[HSE06] C24H56BiI9N4 (P-1), -1.5% uniaxial strain along [010]: lattice constant b = 10.52 Å, density = 2.258 g/cm³, mean distance to the nearest neighbour = 1.272 Å, shortest distance from C to its first shell of neighbours = 1.089 Å, longest distance from C to its first shell of neighbours = 1.098 Å, mean transverse strain = 0.015 % [lab value: C24H56BiI9N4 (P-1): a = 8.535, b = 10.204, c = 14.076 Å (290 K, X-ray diffraction, on the paper's own axes)]
[r2SCAN+D3(BJ)] H3PS4 (No. 8) (remark: doubtful): lattice constant b = 10.24 Å
[r2SCAN+rVV10] Br2Ga (No. 12) (remark: doubtful: two programs disagree under rev-vdW-DF2): lattice constant b = 7.530 Å
[r2SCAN+D3(BJ)] C14H22CuN4 (No. 2): lattice constant b = 8.827 Å, lattice constant c = 10.61 Å, density = 1.550 g/cm³, mean distance to the nearest neighbour = 1.136 Å, shortest distance from C to its first shell of neighbours = 1.080 Å, longest distance from C to its first shell of neighbours = 1.510 Å [lab value: a = 7.916, b = 8.889, c = 10.77 Å (single crystal, 173 K, single-crystal diffraction, on the paper's own axes)]
[r2SCAN+D3(BJ)] C7H10O5 (P21) (remark: doubtful: two programs disagree under rVV10): lattice constant b = 7.701 Å
[rVV10] C17H22B10 (No. 2), at 1 GPa: lattice constant b = 11.52 Å, density = 1.338 g/cm³, mean distance to the nearest neighbour = 1.170 Å, shortest distance from B to its first shell of neighbours = 1.178 Å, longest distance from B to its first shell of neighbours = 1.190 Å [lab value: C17H22B10 (P-1): a = 6.971, b = 11.76, c = 12.98 Å (single crystal, 293 K, single-crystal X-ray diffraction, on the paper's own axes)]
[r2SCAN+D3(BJ)] C10H18Br2N4S2Sn (No. 2), -2.4% uniaxial strain along [010]: lattice constant b = 7.080 Å, mean distance to the nearest neighbour = 1.218 Å [lab value: C10H18Br2N4S2Sn (P-1): a = 8.641, b = 7.236, c = 7.337 Å (293 K, X-ray diffraction, on the paper's own axes)]
[r2SCAN+D3(BJ)] C3H20Cl2N2O5Pt (P-1) (remark: doubtful: two programs disagree under rVV10): lattice constant b = 7.661 Å [lab value: a = 6.197, b = 8.163, c = 12.978 Å (single crystal, 150 K, single-crystal X-ray diffraction, on the paper's own axes)]
[rVV10] C3H5N3O8 (No. 36) (remark: doubtful): lattice constant b = 9.449 Å, lattice constant c = 5.735 Å [lab value: a = 14.046, b = 9.607, c = 5.903 Å (293 K, diffraction, on the paper's own axes)]
[r2SCAN+D3(BJ)] perfluoronaphthalene (C10F8): lattice constant b = 6.087 Å, density = 2.085 g/cm³, mean distance to the nearest neighbour = 1.339 Å, β of the conventional cell = 116.6 °, shortest distance from F to its first shell of neighbours = 1.325 Å, longest distance from F to its first shell of neighbours = 1.336 Å
[r2SCAN+D3(BJ)] C6H4BrNO (P21), at 2 GPa: lattice constant b = 3.690 Å, density = 2.303 g/cm³, mean distance to the nearest neighbour = 1.211 Å, shortest distance from Br to its first shell of neighbours = 1.888 Å, longest distance from Br to its first shell of neighbours = 1.888 Å, change in volume = -13.05 % [lab value: C6H4BrNO (P21): a = 6.436, b = 3.837, c = 12.878 Å (single crystal, 100 K, single-crystal diffraction, on the paper's own axes)]
[r2SCAN+D3(BJ)] C3H6N10O3 (No. 1): lattice constant b = 6.901 Å, lattice constant c = 7.800 Å, density = 1.885 g/cm³, mean distance to the nearest neighbour = 1.189 Å, shortest distance from O to its first shell of neighbours = 0.998 Å [lab value: a = 3.994, b = 6.999, c = 7.979 Å (single crystal, 296 K, single-crystal XRD, on the paper's own axes)]